rock-salt PbS (space group Fm-3m), at 2 GPa by LDA => average volume per atom 23.8 Å3/atom [experiment: PbS (Fm-3m) at ambient pressure: volume = 25.98 Å³/atom (200 K, diffraction)]
InCu7O4 (space group C2/m), +1.5% biaxial strain in the (001) plane by r2SCAN => total energy per atom referenced to zero strain 0.763 meV per atom, mean biaxial stress (tension positive) 0.581 GPa
Ta3NbSe8, sheet by PBEsol => average DOS within approximately ±0.2 eV of the Fermi level 0.399 states/eV per atom
LiSbS2 (space group Pmmm), at 8 GPa by PBEsol => a-axis length 3.257 Å, unit cell dimension b 3.434 Å, unit cell dimension c 6.837 Å, mass density 4.187 g/cm^3, mean nearest-neighbour distance 2.333 Å, distance from lithium to the closest atom in its first coordination shell 2.274 Å
InBNAs (space group R3m) by PET-MAD-S 1.6 (machine-learned potential) => average volume per atom 14.8 Å3/atom
Pt$_2$PdNiSi$_4$ (space group Pm) by MACE-MPA-0 (machine-learned potential) => average volume per atom 14.3 Å3/atom
YSc$_2$GaN$_4$ (space group Cm) by revTPSS (remark: doubtful: it includes the strain energy of another functional's geometry) => formation energy -1.41 eV per atom
Zr$_6$FeTe$_2$ (space group P-62m) by PBE => average DOS within approximately ±0.2 eV of the Fermi level 0.821 states/eV per atom
chalcopyrite silver aluminum selenide, pressurized to 1.5 GPa by HSE06@PBE => calculated lowest direct bandgap 2.192 eV [experiment: AgAlSe2 (I-42d) at ambient pressure: band gap = 2.55 eV]
YHfRu2 (space group P4/mmm) by PET-MAD-S 1.6 (machine-learned potential) => average volume per atom 18.3 Å3/atom
MoSe$_2$ (molybdenum diselenide), 2D sheet by MS2 => minimum optical phonon frequency ω$_{min}$ at the Γ point (imaginary modes negative) 169.9 cm^-1
wurtzite aluminum antimonide, -0.75% axial strain in the [0001] direction by GW (G0W0@PBE) => calculated lowest direct bandgap 1.466 eV [experiment: unstrained AlSb (zincblende, F-43m): smallest direct gap = 2.3 eV (295 K, critical point E0, electroreflectance)]
SnGe$_3$Se$_2$Te$_2$ (space group C2/m) by PBEsol => formation energy -0.19 eV per atom
AlGaNAs (space group Pm) by PBE => average volume per atom 17.1 Å3/atom
BaSrZrTiO$_6$ (space group Pmmm), -1.6% axial strain in the [010] direction by CHGNet 0.3.0 (machine-learned potential) => average volume per atom 13.8 Å3/atom
BaCaHfZrO$_6$ (space group Pmmm) by PBE => average volume per atom 14.5 Å3/atom
In$_2$Al$_8$P$_5$Sb$_5$ (space group Cm), +4.5% axial strain in the [010] direction by PET-OMAD-S (machine-learned potential) => total energy per atom referenced to zero strain 11.02 meV per atom, uniaxial normal stress (compression negative) 3.126 GPa
Rb$_8$GaNbO$_8$ (space group C2/m) by PBE => mass density 3.790 g/cm^3, mean nearest-neighbour distance 2.299 Å, a-axis length 12.52 Å, unit cell dimension b 5.517 Å, unit cell dimension c 12.37 Å, ∠(a, c) of the conventional cell 91.31 °
NaH2P3O9 (space group P-1) by SevenNet-l3i5 (machine-learned potential) => Voigt–Reuss–Hill shear modulus 23.55 GPa, VRH Young's modulus 55.03 GPa, Voigt-Reuss-Hill Poisson ratio ν$_{VRH}$ 0.168, polycrystalline longitudinal elastic wave velocity v$_l$ 4.786 km/s, transverse elastic wave velocity in the polycrystal 3.023 km/s, Debye temperature Θ$_D$ from the average sound velocity 442.0 K
Ag$_2$In (space group P6$_3$/mmc) by optB86b-vdW => average DOS within approximately ±0.2 eV of the Fermi level 0.245 states/eV per atom
ThTi$_2$O$_6$ (thorium titanate) (space group C2/m) by rVV10 (remark: doubtful: it includes the strain energy of another functional's geometry) => formation energy -3.55 eV per atom [experiment: formation enthalpy = -3097 kJ/mol (298 K, oxide melt drop solution calorimetry)]
PtPdGeSi (space group Pmn2$_1$) by SevenNet-0 (machine-learned potential) => average volume per atom 16.0 Å3/atom
YIn$_2$ (space group P4/nmm) by SevenNet-0 (machine-learned potential) => Voigt–Reuss–Hill shear modulus 7.67 GPa, VRH Young's modulus 21.91 GPa, ω$_{max}$(Γ) of the simulation cell 122.8 cm^-1, Voigt-Reuss-Hill Poisson ratio ν$_{VRH}$ 0.429
InAlO$_3$ (space group R3) by PBEsol => mass density 5.803 g/cm^3, mean nearest-neighbour distance 1.956 Å, a-axis length 5.254 Å, unit cell dimension c 13.63 Å, mean In-site bond distance (CN = 6) 2.201 Å